Computed values

formula, space group, case, functional, average volume per atom [Å3/atom], experiment
MgTiO3, "C2/m, no. 12", (001) in-plane biaxial strain of +4.5%, GGA-PBEsol, 10.9, unstrained MgTiO3 (R-3): volume 10.25 Å³/atom (diffraction)